First-principles data

BaTiO2S (space group Pm), uniaxial strain ∥ [010]: -2.4%; PBE; volume 18.5 Å³ per atom
CsW2O6 (space group Fd-3m), biaxial ε∥ = +1%, (001) plane; PBEsol; density 7.103 g/cm³; mean distance to the nearest neighbour 2.077 Å; shortest distance from O to its first shell of neighbours 1.928 Å; longest distance from O to its first shell of neighbours 1.941 Å; strain normal to the (001) plane -0.720 %
Sn4NF4Cl (space group Cm); LDA; volume 18.7 Å³ per atom
Ti3VSi8 (space group Amm2), -0.8% biaxial strain in the (001) plane; SCAN; computed band gap 0.00 eV
ordered Ga0.25Al0.75N (space group Pm), biaxial ε∥ = -2%, (010) plane; MACE-MPA-0+D3(BJ) (machine-learned potential); volume 10.4 Å³ per atom
δ-WN (space group P-6m2), -2.25% biaxial strain in the (0001) plane; AM05; density of states within about 0.2 eV of the Fermi level 0.488 states/eV per atom; mean Fermi velocity 7.514 10⁵ m/s; energy relative to the unstrained cell 22.85 meV/atom; mean in-plane stress, positive in tension -16.87 GPa
MgCu2O3 (space group Pmmn); PBEsol; volume 9.9 Å³ per atom [expt.: volume 9.94 Å³/atom (diffraction)]
SnS (tin monosulfide) (space group P63mc), cell parameters taken from PbS; r2SCAN+rVV10; lowest optical phonon at the zone centre (negative if imaginary) 38.24 cm⁻¹
ordered GaTe0.25Se0.5S0.25 (space group P3m1); r²SCAN; computed band gap 0.98 eV
CaNbO2S (space group P4/mmm); MACE-MPA-0 (machine-learned potential); elastic constant C44 12.03 GPa; Poisson's ratio (Hill average) 0.360
ZrSi (space group Fm-3m); LDA; density 5.314 g/cm³; mean distance to the nearest neighbour 2.652 Å; lattice constant a 5.303 Å; mean distance from the Si site to its 6 nearest neighbours 2.652 Å [expt.: ZrSi (B27 orthorhombic, Pnma): density 5.56 g/cm³]
Ge2SSe, sheet, +2% biaxial strain in its plane; HSE06@PBE; electron affinity 3.19 eV
MgScSe2I (space group I-4m2), +1.5% [001]/[100] shear strain; LDA; computed smallest direct gap 1.545 eV
PtRu3SiGe3 (space group Pm); PBE; mean distance from the Ru site to its 10 nearest neighbours 2.720 Å
ordered BaZr0.5Ti0.5O3 (space group I4/mmm), cell parameters taken from Pb2ZrTiO6; PBEsol; lowest optical phonon at the zone centre (negative if imaginary) -79.05 cm⁻¹; mean electronic relative permittivity 5.672; long-wavelength refractive index (mean over directions) 2.382; birefringence (extraordinary less ordinary index) -0.025
YCuTe2 (space group P3m1), +2.4% biaxial (10-10) strain at constant perpendicular cell length; PBE0; computed band gap 1.89 eV [expt.: unstrained YCuTe2 (low-temperature trigonal, P-3m1): band gap 0.6 eV (ceramic)]